First-principles data

r2SCAN meta-GGA run on half-Heusler TiCoSb in F-43m finished: n-type DOS effective mass = 4.3 m_0, conduction-band effective DOS at 300 K = 2.3e+20 cm^-3, energy separation to the next conduction band = 0.25 eV, effective mass (holes) = 1.2 m_0, effective hole mass for density of states calculations = 4.4 m_0, hole effective density of states (Nv) at 300 K = 2.3e+20 cm^-3; vs experiment: hole mass 1.9 m_e (half-Heusler C1b, single crystal, heavy holes, ARPES)
r2SCAN+rVV10 run on HoNaRb2Cl6 in I4/m, no. 87 finished: formation energy from the elements = -2.5 eV atom⁻¹
r2SCAN meta-GGA run on Ru3YbB2 in P6/mmm, no. 191 finished: plasma frequency ωp = 4.11 eV, RMS Fermi velocity = 3.02 ×10⁵ m/s, electrical resistivity times electron MFP = 10.4 ×10⁻¹⁶ Ω m², lowest plasma frequency ωp = 3.82 eV, highest plasma frequency ωp in any direction = 4.64 eV, product of bulk resistivity and mean free path (ρ0λ) along the optimal axis = 9.27 ×10⁻¹⁶ Ω m²
r2SCAN meta-GGA run on Zn2SrAs2 in I4/mmm, no. 139 finished: ⟨V_Bader⟩(Sr) = 20.3 Å³, ⟨V_Bader⟩(Zn) = 14.2 Å³, ⟨V_Bader⟩(As) = 30.0 Å³
r2SCAN+U run on Nb2Ti2SrO6 in P4/mmm, no. 123 finished: formation energy from the elements = -2.9 eV atom⁻¹
r2SCAN meta-GGA run on GaCu2BaGe in P4/nmm, no. 129 finished: formation energy from the elements = -0.3 eV atom⁻¹
r2SCAN meta-GGA run on PdRuZr2Sb2 in I-42d, no. 122, 121Sb Mössbauer spectrum finished: Sb isomer shift δ (vs. InSb) = 2.40 mm/s, quadrupolar coupling constant at the Sb nucleus = 2.39 mm/s, electric field gradient Vzz at Sb = -5.46 ×10²¹ V/m², ηQ(Sb) = 0.80
r2SCAN meta-GGA run on Co2YAs2 in I4/mmm, no. 139 (remark: metallic, and in good metals electrons carry most of the heat) finished: ratio of bulk modulus to shear modulus = 1.82, vl = 5.48 km/s, vt = 3.09 km/s, average sound velocity = 3.43 km/s, TD = 408 K, minimum lattice thermal conductivity = 1.0 W/(m K)
r2SCAN meta-GGA run on Zn2Au2Y in I4/mmm, no. 139 finished: unscreened Drude plasma energy = 6.50 eV, unscreened plasma energy (minimum over polarisation directions) = 5.91 eV, lowest plasmon energy = 11.32 eV, −ε′/ε″ (633 nm) = 1.5, opaque-surface solar absorptance α_sol = 30 %, visible light transmission (VLT) through a 10 nm film = 44 %
r2SCAN meta-GGA run on Zr3N2 in Immm, no. 71 finished: elastic stiffness C44 = 92.3 GPa, elastic stiffness C55 = 112 GPa, elastic stiffness C66 = 112 GPa
r2SCAN+U run on FrMnAlF6 in Imma finished: mean Bader charge on francium atoms = 0.96 e, mean Bader charge on manganese atoms = 1.66 e, mean Bader charge on aluminum atoms = 2.64 e, mean Bader charge on fluorine atoms = -0.88 e
r2SCAN+rVV10 run on K3Tm3NpS8 in R-3m finished: me* in the ab plane = 2.9 m_0
r2SCAN meta-GGA run on Nb2Ti2La2Ba3O15 in P-3m1, no. 164 finished: n-type DOS effective mass = 3.5 m_0, conduction-band effective DOS at 300 K = 1.6e+20 cm^-3, energy separation to the next conduction band = 0.00 eV, effective mass (holes) = 4.7 m_0, effective hole mass for density of states calculations = 11 m_0, hole effective density of states (Nv) at 300 K = 9.6e+20 cm^-3
r2SCAN meta-GGA run on RuSm2Ge2 in C2/m, no. 12 finished: Sm 5d projected DOS at the Fermi level (states/eV per Sm atom) = 0.75, Ru 4d projected DOS at the Fermi level (states/eV per Ru atom) = 0.65, Ge 4s projected DOS at the Fermi level (states/eV per Ge atom) = 0.022, Ge 4p projected DOS at the Fermi level (states/eV per Ge atom) = 0.22
r2SCAN meta-GGA run on PuMnLiO6 in P-31c, no. 163 finished: electron effective mass m* = 7.60 m_0
r2SCAN+U run on CrBaKO4 in Pnma, no. 62 finished: me* along b = 2.9 m_0, electron effective mass along the a axis = 6.2 m_0, c-axis electron effective mass = 13 m_0
r2SCAN+rVV10 run on PtLa4Te3 in Cmmm, no. 65 finished: formation energy from the elements = -1.7 eV atom⁻¹
r2SCAN meta-GGA run on MnW2TaB4 in Pmm2, no. 25 finished: elastic stiffness C11 = 579 GPa, elastic stiffness C12 = 174 GPa, elastic stiffness C13 = 172 GPa, elastic stiffness C22 = 500 GPa, elastic stiffness C23 = 189 GPa, elastic stiffness C33 = 562 GPa
r2SCAN meta-GGA run on NiCoV2 in P4/mmm, no. 123 finished: elastic stiffness C11 = 336 GPa, elastic stiffness C12 = 107 GPa, elastic stiffness C13 = 158 GPa, elastic stiffness C33 = 361 GPa, elastic stiffness C44 = 131 GPa, elastic stiffness C66 = 23.0 GPa
r2SCAN meta-GGA run on ZrIn2BaF8 in P2/m, no. 10 finished: modulus of the indium nuclear quadrupole coupling e²Qq/h = 117 MHz, highest pure quadrupole resonance frequency of indium = 19.4 MHz, electric field gradient Vzz at Zr = 14.3 ×10²¹ V/m², ηQ(Zr) = 0.30, modulus of the zirconium nuclear quadrupole coupling e²Qq/h = 60.9 MHz, highest pure quadrupole resonance frequency of zirconium = 18.0 MHz
HSE06 hybrid DFT run on C13H11Br2NO3S2 in P-1, no. 2 finished: calculated VBM–CBM gap = 2.5 eV
r2SCAN meta-GGA run on Sc2Zr2BiAs in I4mm finished: interband contribution to ε2 at 0.5 eV = 70, interband contribution to ε2 at 0.75 eV = 49, interband contribution to ε2 at 1 eV = 25, interband contribution to ε2 at 1.25 eV = 20, interband contribution to ε2 at 1.5 eV = 17, interband contribution to ε2 at 2 eV = 15
r2SCAN shifted to the HSE06 gap run on Rb3As5O9 in P31m, no. 157 finished: optical absorption edge at 1 μm⁻¹ (direct transitions only) = 4.47 eV, calculated blueshift of the absorption onset from the bandgap = 0.12 eV, optical absorption edge at 10 μm⁻¹ (direct transitions only) = 4.89 eV, direct absorption coefficient at 589 nm = 0.00 per μm, ideal PCE at 0.5 μm absorber thickness (direct transitions only) = 0.0 %
r2SCAN meta-GGA run on VZnNaO4 in I-4, no. 82 finished: in-plane (ab) hole effective mass = 3.2 m_0, hole effective mass along [001] = 24 m_0
r2SCAN meta-GGA run on Al4GaRhY in P4/mmm, no. 123 finished: elastic stiffness C11 = 211 GPa, elastic stiffness C12 = 40.6 GPa, elastic stiffness C13 = 49.4 GPa, elastic stiffness C33 = 204 GPa, elastic stiffness C44 = 67.4 GPa, elastic stiffness C66 = 54.1 GPa
r2SCAN shifted to the HSE06 gap run on ZnKP in P6_3/mmc, no. 194 finished: calculated blueshift of the absorption onset from the bandgap = 0.05 eV, optical absorption edge at 10 μm⁻¹ (direct transitions only) = 2.78 eV, direct absorption coefficient at 589 nm = 2.7 per μm, ideal PCE at 0.5 μm absorber thickness (direct transitions only) = 26.3 %
r2SCAN+rVV10 run on PaCeSr2P4 in P2/m, no. 10 finished: magnetic moment = 0.1 μB per atom
r2SCAN meta-GGA run on CuPd4Ti in C2/m, no. 12 finished: interband contribution to ε2 at 0.5 eV = 44, interband contribution to ε2 at 0.75 eV = 41, interband contribution to ε2 at 1 eV = 33, interband contribution to ε2 at 1.25 eV = 31, interband contribution to ε2 at 1.5 eV = 33, interband contribution to ε2 at 2 eV = 33
r2SCAN+U run on AuNiRb2O4 in Cm, no. 8 finished: energy separation to the next valence band of the same spin = 0.32 eV
r2SCAN+rVV10 run on Bi2TeSI2 in Pm, no. 6 finished: effective hole mass for density of states calculations = 4.3 m_0, hole effective density of states (Nv) at 300 K = 2.2e+20 cm^-3, energy separation ΔE to the next valence band = 0.24 eV
r2SCAN meta-GGA run on In4NbMg2 in I4/mmm, no. 139 finished: interband contribution to ε2 at 3 eV = 24, interband contribution to ε2 at 5 eV = 7.1
r2SCAN meta-GGA run on Nb3Rh2In3 in P-62m finished: bulk elastic modulus = 161 GPa